Simulation summary

[HSE06] Nb5Fe (space group P4/mmm, #123): cell volume per atom = 17.1 Å^3/atom
[HISS] In4AlP3Sb2 (space group Imm2, #44): cell volume per atom = 27.5 Å^3/atom
[r²SCAN] Sn3GeS8 (space group P1, #1): cell volume per atom = 27.3 Å^3/atom
[MACE-MPA-0 (machine-learned potential)] Pt4AlGa3Ge4 (space group P-43m, #215): cell volume per atom = 18.0 Å^3/atom
[HSE06] TiAl2 (space group Cmmm), -3% biaxial strain in the (100) plane: cell volume per atom = 15.0 Å^3/atom; vs expt.: unstrained TiAl2 (Cmmm): volume 16.09 Å³/atom (diffraction)
[r²SCAN] rutile VO2 (space group P42/mnm): cell volume per atom = 9.7 Å^3/atom; vs expt.: volume 9.77 Å³/atom (diffraction)
[PBEsol] Ag3TaSe4 (space group P-43m, #215): cell volume per atom = 28.5 Å^3/atom
[HSE06] Sr3BeN2O (space group P4/mmm, #123): cell volume per atom = 17.1 Å^3/atom
[r²SCAN] CsRb2Au3Bi2 (space group R-3m): cell volume per atom = 35.5 Å^3/atom
[r²SCAN-L] Sr2TlTaO6 (space group Fm-3m): cell volume per atom = 14.5 Å^3/atom
[r²SCAN] Nb2Ta (space group C2/m, #12), +1.5% uniaxial deformation along [100]: cell volume per atom = 18.1 Å^3/atom
[PBEsol] Zr2VAl3 (space group R-3m), -1.2% uniaxial strain along [0001]: cell volume per atom = 17.2 Å^3/atom